At the DFT-PBEsol level, HgZn2Se3 in C2 shows a volume of 21.9 Å³ per atom.
At the optPBE-vdW level, TaMnIrAl in F-43m (+0.75% uniaxial strain along [111]) shows a volume of 14.4 Å³ per atom.
According to GAM, Ta2O5 in Pmmn (+1.5% uniaxial strain along [010]) has a volume of 14.3 Å³ per atom. Measurements on unstrained Ta2O5 (Pmmm) find a volume of 12.73 Å³/atom (diffraction).
According to DFT-PBEsol, Ir3Ga2B in Pmm2 has a volume of 13.1 Å³ per atom.